{"compound": "yttrium niobate", "space_group": "P21, No. 4", "system": "(100) surface plane, d_slab = 10.2 Å", "method": "vdW-DF-C09", "calculated band gap [eV]": 2.65, "experiment": "bulk YNbO4 (monoclinic fergusonite, C2/c): band gap = 4.56 eV (powder, 300 K, diffuse reflectance)"}
{"compound": "Sn2Ga2Ni3", "space_group": "C2/m, No. 12", "system": "(001) surface plane, d_slab = 4.9 Å", "method": "DFT-PBE", "density of states within about 0.2 eV of the Fermi level [states/eV per atom]": 0.655}
{"compound": "aluminum arsenide", "system": "(110)-oriented film, approximately 12 Å thick, with N on the outermost As sites", "method": "DFT (LDA)", "remark": "doubtful", "work function [eV]": 4.91}
{"compound": "K2Sb2HfS6", "space_group": "P-3, No. 147", "system": "(10-10) surface plane, d_slab = 5.9 Å", "method": "DFT-PBE", "ionization potential [eV]": 4.32}